Simulation summary

MS2 gives alpha-antimony tritelluride an a of 4.265 angstrom and a c-axis length of 31.461 angstrom. In experiments on it, a = 4.24 Å (hexagonal). LAK predicts that KY(TeO3)2 [Pnma] has an a of 13.767 angstrom, a b lattice parameter of 6.028 angstrom and a c-axis length of 8.675 angstrom. Experiment gives it a = 13.563, b = 5.991, c = 8.56 Å (298 K, diffraction, on the paper's own axes). B3LYP predicts that alpha-cobalt diiodide (remark: it relaxed far from the starting structure) has an a of 4.154 angstrom and a c-axis length of 9.961 angstrom. Experiment gives it a = 3.96 Å. revTPSS predicts that α-AlCe3 has an a of 6.591 angstrom and a c-axis length of 5.260 angstrom. Experiment gives AlCe3 (P63/mmc) a = 7.04, c = 5.451 Å (α, hexagonal). DFT-HSE06 predicts that Zn2Te3O8 [C2/c] has an a of 12.837 angstrom, a b lattice parameter of 5.214 angstrom, a c-axis length of 11.957 angstrom and a beta of 99.90 °. When Zn2Te3O8 (C2/c) is measured, a = 12.681, b = 5.2, c = 11.786 Å (single crystal, single-crystal X-ray diffraction, on the paper's own axes). r2SCAN0 predicts that Os [P63/mmc] has an a of 2.718 angstrom and a c-axis length of 4.273 angstrom. In the lab, it shows a = 2.734, c = 4.32 Å (299 K). B3LYP gives GaCl3 [C2/m] (remark: it relaxed far from the starting structure) an a of 18.037 angstrom, a b lattice parameter of 11.133 angstrom, a c-axis length of 10.462 angstrom and a beta of 135.26 °. DFT (LDA) gives delafossite copper(I) aluminate [R-3m] an a of 2.818 angstrom and a c-axis length of 16.722 angstrom. Experimentally, CuAlO2 (R-3m) has a = 2.858, c = 16.958 Å (delafossite). MS2 gives the sodium ytterbium sulfide NaYbS2 [R-3m] an a of 3.939 angstrom and a c-axis length of 19.461 angstrom. In experiments on it, a = 3.901, c = 19.736 Å (diffraction). DFT-HSE06 predicts that UAl3 [Pm-3m] has an a of 4.290 angstrom. Experimentally, it has a = 4.28 Å (L1_2 (AuCu3 type)). rev-vdW-DF2 gives Cs2Hg3S4 [Ibam] an a of 6.289 angstrom, a b lattice parameter of 11.765 angstrom and a c-axis length of 14.347 angstrom. In the lab, Cs2Hg3S4 (Ibam) shows a = 6.278, b = 11.601, c = 14.431 Å (293 K, diffraction, on the paper's own axes). DFT-PBEsol gives the barium indium selenide Ba2In2Se5 [Pbca] an a of 12.208 angstrom, a b lattice parameter of 13.540 angstrom and a c-axis length of 13.095 angstrom. When it is measured, a = 12.225, b = 13.657, c = 13.182 Å (diffraction, on the paper's own axes). PBE0 gives zinc indium telluride [I-4] an a of 6.208 angstrom and a c-axis length of 12.471 angstrom. In the lab, it shows a = 6.122, c = 12.24 Å (defect chalcopyrite, 298 K). vdW-DF2 gives UB2 [P6/mmm] an a of 3.161 angstrom and a c-axis length of 4.158 angstrom. Experiment gives it a = 3.136, c = 3.988 Å (AlB2 type). HSEsol gives holmium vanadate [I41/amd] an a of 7.032 angstrom and a c-axis length of 6.187 angstrom. As measured, it has a = 7.121, c = 6.293 Å. DFT-PBEsol predicts that vanadyl molybdate [P4/n] has an a of 6.599 angstrom and a c-axis length of 4.419 angstrom. Measurements on it find a = 6.608 Å. B3LYP predicts that α-hexaboron monoxide has an a of 5.377 angstrom and a c-axis length of 12.309 angstrom. In experiments on it, a = 5.367, c = 12.325 Å. OFR2 predicts that Co2Al5 [P63/mmc] has an a of 7.604 angstrom and a c-axis length of 7.508 angstrom. Experimentally, it has a = 7.656, c = 7.593 Å. r2SCAN+rVV10 gives Bi12TiO20 [I23] an a of 10.138 angstrom. In experiments on it, a = 10.176 Å (γ, bcc sillenite). DFT-HSE06 predicts that rutile-type zinc difluoride has an a of 4.748 angstrom and a c-axis length of 3.144 angstrom. Experiment gives it a = 4.703, c = 3.133 Å (tetragonal). revTPSS gives AlB2-type zirconium boride an a of 3.161 angstrom and a c-axis length of 3.515 angstrom. In the lab, it shows a = 3.165, c = 3.52 Å (diffraction). AM05 gives half-Heusler SnPdHf [F-43m] an a of 6.275 angstrom. Experiment gives it a = 6.299 Å (diffraction). revPBE+D3 predicts that EuRu4Sb12 [Im-3] has an a of 9.229 angstrom. In the lab, it shows a = 9.282 Å (filled skutterudite). DFT-r2SCAN predicts that the lead copper oxide PbCu2O2 [C2/c] has an a of 8.125 angstrom, a b lattice parameter of 8.349 angstrom, a c-axis length of 6.013 angstrom and a beta of 132.51 °. In the lab, it shows a = 8.223, b = 8.289, c = 6.015 Å (diffraction, on the paper's own axes).